{"formula": "MgGeP2", "sg": "I-42d", "case": "at 1.5 GPa", "xc": "LDA+SOC", "volume [Å^3/atom]": 21.0}
{"formula": "TaPt", "sg": "Cmcm", "xc": "EAM (force field)", "remark": "without LO-TO splitting", "highest phonon wavenumber at q = 0 (without LO–TO splitting) [cm⁻¹]": 142}
{"formula": "Hf₃Se", "sg": "Cmcm", "case": "at the lattice parameters of Ti₃Se", "xc": "r2SCAN", "remark": "without LO-TO splitting", "highest phonon wavenumber at q = 0 (without LO–TO splitting) [cm⁻¹]": 306}
{"formula": "3R graphite (carbon)", "case": "under an applied pressure of 3 GPa", "measured": "C (diamond, Fd-3m) at ambient pressure: highest zone-centre phonon 1332 cm⁻¹ (single crystal, Raman)", "xc": "r2SCAN+rVV10", "remark": "doubtful: the k-mesh, or the interpolation on it, may be too coarse; without LO-TO splitting", "highest phonon wavenumber at q = 0 (without LO–TO splitting) [cm⁻¹]": 1600}
{"formula": "La₃BiO₃", "sg": "C2/m", "xc": "PBEsol", "theoretical band gap [eV]": 0.53}
{"formula": "ordered AlAs₀.₈₇₅Sb₀.₁₂₅", "sg": "P-4m2", "xc": "GFN1-xTB (tight binding)", "lowest optical-branch frequency at the BZ center (negative for an imaginary mode) [cm⁻¹]": 29.39}
{"formula": "Pb₄CdS₃Se₂", "sg": "I4mm", "xc": "HSE06", "volume [Å^3/atom]": 26.7}
{"formula": "tantalum diboride", "sg": "P6₃/mmc", "measured": "TaB2 (P6/mmm): formation enthalpy -51.7 kcal/mol, or -0.747 eV/atom (298 K)", "xc": "r2SCAN", "heat of formation [eV per atom]": -0.71}
{"formula": "orthorhombic lanthanum lutetium oxide", "case": "[100] axis strained uniaxially by -1%", "xc": "PBEsol", "lowest optical-branch frequency at the BZ center (negative for an imaginary mode) [cm⁻¹]": 71.37, "⟨ε∞⟩": 4.783, "mean long-wavelength refractive index": 2.187}
{"formula": "GeSbTe₃", "sg": "R3m", "case": "[1-100] axis strained uniaxially by -0.8%", "xc": "r2SCAN+rVV10", "lowest optical-branch frequency at the BZ center (negative for an imaginary mode) [cm⁻¹]": 40.20}
{"formula": "ScIn₂N₃", "sg": "Imm2", "xc": "PBEsol", "heat of formation [eV per atom]": -0.59}
{"formula": "RbAgCl₂", "sg": "P4/nmm", "xc": "HSE06", "lowest optical-branch frequency at the BZ center (negative for an imaginary mode) [cm⁻¹]": 27.90}
{"formula": "Pt₅Au", "sg": "P4/mmm", "xc": "r2SCAN", "remark": "without LO-TO splitting", "highest phonon wavenumber at q = 0 (without LO–TO splitting) [cm⁻¹]": 185}
{"formula": "Cs₃PS₄", "sg": "I-43m", "xc": "r2SCAN", "hole effective mass (harmonic mean over directions) [m_e]": 2.255}
{"formula": "Ga₃Al₂BAs₆", "sg": "P3m1", "case": "+0.8% (0001) biaxial strain", "xc": "r2SCAN", "volume [Å^3/atom]": 21.6}
{"formula": "lithium metastannate", "sg": "Cmmm", "case": "[100] axis strained uniaxially by +2.4%", "xc": "rigid-ion Morse (force field)", "lowest optical-branch frequency at the BZ center (negative for an imaginary mode) [cm⁻¹]": 202.1}
{"formula": "scheelite-type yttrium orthoarsenate", "xc": "GW (G0W0 from HSE06)", "theoretical band gap [eV]": 7.49}
{"formula": "Au₂Ag₅", "sg": "C2/m", "xc": "r2SCAN", "DOS within ~0.2 eV of EF [states/eV per atom]": 0.247}
{"formula": "L21 MnCo₂Al", "case": "-0.8% (001) biaxial strain", "measured": "unstrained MnCo2Al (Fm-3m): saturation moment per atom 1 μB", "xc": "WC", "net spin moment [μB per atom]": 1.01}
{"formula": "2H-germanium", "case": "+2.4% biaxial (11-20) strain at constant perpendicular cell length", "measured": "unstrained Ge (4-layer polytype, P63/mmc): highest zone-centre phonon 299 cm⁻¹ (powder, Raman)", "xc": "SevenNet-l3i5 (machine-learned potential)", "remark": "without LO-TO splitting", "highest phonon wavenumber at q = 0 (without LO–TO splitting) [cm⁻¹]": 216}
{"formula": "HfZrMn4", "sg": "F-43m", "case": "+1% uniaxial strain along [110], other dimensions held", "xc": "TM", "net spin moment [μB per atom]": 0.51}
{"formula": "SrMg7O8", "sg": "P3m1", "xc": "LDA", "remark": "doubtful: it includes the strain energy of another functional's geometry", "heat of formation [eV per atom]": -2.92}
{"formula": "Mg₃In₂Se₆", "sg": "R3", "xc": "PBEsol+D3", "electron effective mass m* [m_e]": 0.14}
{"formula": "Ag2Zn2AlGaTe6", "sg": "P1", "xc": "PET-OMAD-S+D3(BJ) (machine-learned potential)", "heat of formation [eV per atom]": -0.19}
{"formula": "delafossite PdCoO₂", "case": "+2.4% (0001) biaxial strain", "xc": "PET-MAD-S 1.6 (machine-learned potential)", "lowest optical-branch frequency at the BZ center (negative for an imaginary mode) [cm⁻¹]": 153.1}
{"formula": "ordered NaCaP₀.₅As₀.₅", "sg": "P4mm", "xc": "vdW-DF3-opt1", "volume [Å^3/atom]": 28.3}
{"formula": "Hg₄Zn₃Se₂Te₅", "sg": "R3m", "case": "+2.4% (11-20) biaxial strain", "xc": "r2SCAN", "lattice strain Δd/d0 of the (11-20) planes [%]": -2.067}
{"formula": "SrHOBr", "sg": "P63mc", "xc": "r2SCAN", "volume [Å^3/atom]": 20.2}
{"formula": "Ga₄BP₄Sb", "sg": "R3m", "case": "under an applied pressure of 3 GPa", "xc": "PBEsol", "volume [Å^3/atom]": 19.1}
{"formula": "Mg₆RhAg", "sg": "I4/mmm", "xc": "BLYP", "heat of formation [eV per atom]": -0.27}
{"formula": "Sr₃Al₂As₃P", "sg": "C2", "case": "[100] axis strained by +2.4%, remaining dimensions unchanged", "xc": "r2SCAN", "remark": "without LO-TO splitting", "highest phonon wavenumber at q = 0 (without LO–TO splitting) [cm⁻¹]": 384}
{"formula": "Pb₆S₅Te", "sg": "C2/m", "xc": "PET-OMAD-S (machine-learned potential)", "compression modulus [GPa]": 50}